Al$_{2}$GaIn$_{2}$N$_{5}$ (space group No. 119)
functional: r²SCAN
E$_{f}$: -0.75 eV atom⁻¹

GaIn$_{5}$P$_{2}$Sb$_{4}$ (space group No. 8)
functional: GGA-PBEsol
E$_{f}$: -0.09 eV atom⁻¹

Al$_{2}$InBSb$_{4}$ (space group No. 160)
functional: LAK
remark: doubtful: it includes the strain energy of another functional's geometry
E$_{f}$: 0.07 eV atom⁻¹

CoNiO$_{2}$ (space group No. 166)
functional: r²SCAN
E$_{f}$: -1.09 eV atom⁻¹

ilmenite magnesium titanium trioxide
functional: revTPSS
remark: doubtful: it includes the strain energy of another functional's geometry
E$_{f}$: -2.99 eV atom⁻¹
measured: formation enthalpy -1570 kJ/mol (298 K, Kubaschewski's thermochemical tables)

V8N (space group Fm-3m)
functional: GGA-PBEsol
E$_{f}$: -0.17 eV atom⁻¹

In$_{2}$HgSe$_{2}$Te$_{2}$ (space group No. 5)
functional: HSE06
E$_{f}$: -0.49 eV atom⁻¹

SnRh$_{3}$Sr$_{2}$ (space group No. 166)
functional: r²SCAN
E$_{f}$: -0.50 eV atom⁻¹

Na2Ga2SSe3 (space group C2)
functional: HSE06
E$_{f}$: -1.01 eV atom⁻¹

Al$_{5}$PtCu$_{4}$ (space group No. 123)
functional: r²SCAN+rVV10
remark: doubtful: it includes the strain energy of another functional's geometry
E$_{f}$: -0.35 eV atom⁻¹

NiHfLa (space group No. 129)
functional: LDA
remark: doubtful: it includes the strain energy of another functional's geometry
E$_{f}$: -0.28 eV atom⁻¹

Zn$_{2}$Hg$_{2}$CdTe$_{5}$ (space group No. 119)
functional: MACE-MPA-0 (machine-learned potential)
E$_{f}$: -0.36 eV atom⁻¹

Zr4SnPN2 (space group P-6m2)
functional: r²SCAN+SOC
E$_{f}$: -1.44 eV atom⁻¹

GaCdSbS (space group No. 160)
functional: GGA-PBEsol
E$_{f}$: -0.37 eV atom⁻¹

Fe$_{2}$BaC$_{2}$ (space group No. 139)
functional: MACE-MPA-0 (machine-learned potential)
E$_{f}$: -0.06 eV atom⁻¹

ZrSiCSn (space group No. 156)
functional: SCAN+rVV10
E$_{f}$: 0.48 eV atom⁻¹